CoAlSb in F-43m by optPBE-vdW => average volume per atom 17.3 Å³/atom
Ba3P2O8 in R-3m by r2SCAN+D3(BJ)-ATM => average volume per atom 14.6 Å³/atom [measured: volume = 14.54 Å³/atom (diffraction)]
AuInS2 in R-3m by DFT (LDA) => average volume per atom 22.8 Å³/atom
MnCo2Al3 in P4/mmm by SOGGA => average volume per atom 11.6 Å³/atom
NbRu3 in I4/mmm by DFT-r2SCAN => average volume per atom 14.6 Å³/atom
TiSnS2Se2 in C2 by DFT (LDA) => average volume per atom 25.2 Å³/atom
germanium carbide in R-3m by DFT-r2SCAN => average volume per atom 12.3 Å³/atom
SrCaTe2 in P4/mmm by DFT-r2SCAN => average volume per atom 35.3 Å³/atom
BaTiAs2O8 in P-3m1 by DFT-r2SCAN => average volume per atom 15.3 Å³/atom
Ag2HgSnTe4 in I-42m by DFT-r2SCAN => average volume per atom 34.0 Å³/atom
CdHOBr in P63mc, +3% (0001) biaxial strain by DFT-r2SCAN => average volume per atom 16.7 Å³/atom
Pt3Se2S6 in P1 by DFT-PBEsol => average volume per atom 17.9 Å³/atom
Li3MoS3F3 in R3 by DFT-HSE06 => average volume per atom 15.4 Å³/atom
wurtzite BeO in P63mc by MS2 => average volume per atom 6.8 Å³/atom [measured: volume = 6.90 Å³/atom (diffraction)]
SrGaAlTe2S2 in Pnc2 by optB88-vdW => average volume per atom 29.1 Å³/atom
Sc3AuGa3Si2 in P-62m by DFT-r2SCAN => average volume per atom 17.4 Å³/atom
Y4MoAl3 in I4/mmm by PET-OMat-S (machine-learned potential) => average volume per atom 23.2 Å³/atom
CoNi3Ga4Ge4 in I-42m, uniaxially strained by -3.6% along [110] by DFT-PBEsol => average volume per atom 14.0 Å³/atom
Ba4PBr5 in Immm by DFT-r2SCAN => average volume per atom 40.0 Å³/atom
HfZr3CN3 in Pmm2 by DFT-r2SCAN => average volume per atom 12.2 Å³/atom
ScPt6Cu in P4/mmm by DFT-PBEsol => average volume per atom 14.8 Å³/atom
LaAuAlSi2 in I4mm by DFT-PBEsol => average volume per atom 19.4 Å³/atom
MgZn2S3 in P3m1, pressure: 2 GPa by PBEsol+D3 => average volume per atom 19.3 Å³/atom
In4NAs3 in Amm2, -1.5% (001) biaxial strain by DFT-PBEsol => average volume per atom 24.3 Å³/atom